Computed values

PBEsol run on sanmartinite (O4WZn), +2% biaxial strain in the (010) plane finished: volume = 11.2 Å³ per atom [measured: unstrained O4WZn (P2/c): volume 11.03 Å³/atom (diffraction)]
PET-OMat-S (machine-learned potential) run on Ca4Co3Ni (Pmm2) finished: bulk modulus = 42 GPa